Task: estimate the DFT (r2SCAN) result for Ba2 Hf1 O6 Zr1 in P4/mmm, tetragonal (constrained to the Pb2HfZrO6 lattice).
Answer: electron effective mass m* 0.50 m_0

Task: estimate the SevenNet-0+D3(BJ) (machine-learned potential) result for ilmenite-type LiTaO3 in R-3, rhombohedral.
Answer: lowest optical phonon frequency at Γ (imaginary shown as negative) 102.0 cm⁻¹

Q: What does DFT (r2SCAN) give for Al1 As2 In3 Sb2 in C2, monoclinic (ε_biax = +1.6% in the (100) plane, all other strains zero)?
A: The computed band gap Eg is 0.27 eV.

Q: What does GFN1-xTB (tight binding) give for SnSi5 in P31m?
A: The average volume per atom is 23.3 Å³/atom.

Task: estimate the DFT (PBE) result for Cd2 Pb1 Se3 in P-3m1, trigonal.
Answer: elastic stiffness coefficient c44 27.27 GPa, Poisson's ratio (Voigt–Reuss–Hill average) 0.307, speed of sound (longitudinal, polycrystalline) 3.498 km/s, isotropic aggregate VS 1.847 km/s and ΘD (elastic) 208.4 K

Q: What does PET-MAD-S 1.6 (machine-learned potential) give for lanarkite-type Pb2MoO5 (uniaxial strain ∥ [100]: +2%)?
A: The E(ε) − E(0) is 1.111 meV atom⁻¹ and the σ (uniaxial, tension positive) is 0.997 GPa.

Task: estimate the MACE-MPA-0 (machine-learned potential) result for Ga9 In2 N12 Y1 in P1, triclinic (under biaxial strain of -1.5% in the (010) plane).
Answer: average volume per atom 12.5 Å³/atom

Task: estimate the GFN1-xTB (tight binding) result for WPtS4 in P-6m2 (-1% biaxial strain in the (0001) plane).
Answer: DOS within ~0.2 eV of EF 0.661 states/eV per atom, E(ε) − E(0) 1.072 meV atom⁻¹ and mean biaxial stress (tension positive) -0.890 GPa

Q: What does DFT (PBE) give for O3 Sc1 Ti1 in R3c, rhombohedral (constrained to the TiInO3 lattice)?
A: The magnetic moment per atom is 0.20 Bohr magnetons per atom.

Q: What does rSCAN give for Ge3 N8 Sn3 in R-3m, rhombohedral (under biaxial strain of +2% in the (11-20) plane)?
A: The hole conductivity effective mass (directional harmonic mean) is 0.740 m_0.

Task: estimate the DFT (PBE) result for YSc2In2N5 in R3m (-0.75% uniaxial strain along [11-20]).
Answer: hole conductivity effective mass (directional harmonic mean) 0.416 m_0

Task: estimate the DFT (r2SCAN) result for Al1 In3 P4 in P-43m, cubic.
Answer: lowest optical phonon frequency at Γ (imaginary shown as negative) 70.14 cm⁻¹

Task: estimate the DFT (PBE) result for rutile-type ZrO2 in P42/mnm, tetragonal.
Answer: hole conductivity effective mass (directional harmonic mean) 2.012 m_0

Q: What does r2SCANh give for As3 Cs5 Sr2 in I4/mmm, tetragonal (under biaxial strain of +1.5% in the (100) plane)?
A: The computed minimum direct energy gap is 0.701 eV.

Q: What does DFT-LDA give for As1 Ga1 in I4mm, tetragonal (1.5 GPa)?
A: The average volume per atom is 19.3 Å³/atom.
Experimentally, As1 Ga1 (F-43m) at ambient pressure has a volume of 22.59 Å³/atom (diffraction).

Task: estimate the DFT (PBEsol) result for Al1 C4 Nb6 Si1 in P-6m2, hexagonal.
Answer: formation energy -0.63 eV per atom